Simulation summary

Compound	Symmetry	Case	measured	Method	Result
MoWSi$_4$	P4/mmm	H in an interstitial position (H$_{\mathrm{i}}$)	-	r2SCAN meta-GGA	binding energy of one added H atom -1.37 eV; volume that one added H atom takes up 3.1 Å³; change of the cell's net moment with one H atom added 0.00 μB
Ti4Ni5Sb5	I-4	(001) surface, no spin	-	r2SCAN meta-GGA	surface energy 1.63 J/m2
Ga$_6$SbIO$_{14}$F$_2$	C2/m	(010) surface	-	HSE06, as a correction to r2SCAN+rVV10	ionisation energy by HSE06 9.08 eV; electron affinity by HSE06 6.87 eV
ZnMgK$_2$As$_2$	Ibam	K-site vacancy (VK)	-	the study of a defect (r2SCAN+rVV10, against HSE06's band edges)	defect's formation energy in mid-gap, under the growth that favours it 0.13 eV
Fe2VAl	P4/mmm	-	-	r2SCAN meta-GGA	bulk modulus 238 GPa
Zn3AlAsS3	Pmn21	-	-	r2SCAN meta-GGA	energy of formation -0.87 eV/atom
SbAs$_3$O$_9$	Cc	-	-	r2SCAN meta-GGA	volume 14.9 Å³/atom
CuSiO3	Pmma	-	CuSiO3 (R-3): volume = 15.50 Å³/atom (diffraction)	r2SCAN+U+rVV10	volume 12.6 Å³/atom
c-Zr$_3$N$_4$	I-43d	(110) surface	-	r2SCAN meta-GGA	surface energy 2.23 J/m2
HfZrC2	P4/mmm	-	-	r2SCAN meta-GGA	energy of formation -1.04 eV/atom
TiPb$_3$O$_5$	Pmc2$_1$	-	-	r2SCAN, of the electrons alone, at long wavelengths	refractive index 2.406; birefringence 0.120
MgMoO4	P-1	(011) surface	-	r2SCAN+rVV10	surface energy 0.57 J/m2